First-principles data

KRhO2 (potassium rhodium oxide) (R3m)
functional: PBEsol
bulk elastic modulus: 124 GPa

δ′-Ti2N (I4_1/amd), (001) biaxial strain, ε = +2%
functional: PET-OMat-S (machine-learned potential)
cell volume per atom: 13.1 A^3/atom
measured: unstrained Ti2N (I41/amd): volume 12.58 Å³/atom (diffraction)

ordered Cs1.5K0.5Pb2O3 (R3)
functional: r2SCAN+rVV10
calculated E_g: 2.03 eV

ordered NiAl0.5Ga0.5 (P4/mmm)
functional: HSE12
calculated E_g: 0.00 eV

ordered Pd2Ag2Al0.5Ga0.5 (Cmmm)
functional: r2SCAN
longitudinal acoustic velocity (polycrystalline average): 4.380 km s⁻¹
polycrystalline transverse sound velocity: 2.123 km s⁻¹
Debye characteristic temperature from elastic data: 284.6 K

B2 RhIn, (001) biaxial strain, ε = -3%
functional: HSE03
calculated E_g: 0.00 eV

LiScTe2 (P-3m1)
functional: r2SCAN
E_f: -1.41 eV atom⁻¹

CaCdZn2S4 (calcium cadmium zinc sulfide) (Amm2), -0.75% uniaxial strain parallel to [100]
functional: r2SCAN
remark: without LO-TO splitting
highest-frequency Γ mode without LO–TO splitting: 325 cm⁻¹